Computed values

Within PBE, LiMg6InO8 [P4/mmm] (+1.5% biaxial strain in the (110) plane) is found to have a volume of 10.3 Å³ per atom.
Within PBE, RhCu3 [Cmme] (at 2 GPa) is found to have a volume of 12.7 Å³ per atom.
Within SevenNet-0 (machine-learned potential), Ca2H3PO6 [P-62m] is found to have a volume of 10.8 Å³ per atom.
Sr2TiRuO6 [I4/m] (-1.2% biaxial strain in the (001) plane) was studied in PBE, where its volume equals 12.0 Å³ per atom.
Within PBE, AlB5N6 [P3m1] is found to have a volume of 6.7 Å³ per atom.
Within r2SCAN, FePO4 [Cmcm] (spins alternating (001) planes) is found to have a volume of 10.8 Å³ per atom. In experiments on FePO4 (P3121), the volume is 13.94 Å³/atom (diffraction).
BaBe3O4 [P-62c] was studied in PBE, where its volume equals 11.1 Å³ per atom.
Sr2ScNbO6 [P4/mmm] was studied in MACE-MPA-0 (machine-learned potential), where its volume equals 13.8 Å³ per atom.
Sb2Te3 [Pnma] was studied in r²SCAN+D3(BJ), where its volume equals 33.5 Å³ per atom. Experiment gives Sb2Te3 (R-3m) a volume of 31.24 Å³/atom (diffraction).
WMoS4 [Pmma] (at 1 GPa) was studied in r²SCAN+rVV10, where its volume equals 17.7 Å³ per atom.
L10 PtNi was studied in MEAM (force field), where its volume equals 13.0 Å³ per atom.
Within PET-OMat-S (machine-learned potential), PdNi5Sn2 [Pmm2] is found to have a volume of 13.6 Å³ per atom.
Within PBE, CdZn2O3 [P3m1] (-1% biaxial strain in the (0001) plane) is found to have a volume of 13.6 Å³ per atom.
Within LDA, CoAg [P-6m2] (-3.6% uniaxial strain along [11-20]) is found to have a volume of 13.1 Å³ per atom.
TaNbS8 [P422] was studied in PBEsol, where its volume equals 18.2 Å³ per atom.
WNbMo2 [Imm2] was studied in PBEsol, where its volume equals 15.9 Å³ per atom.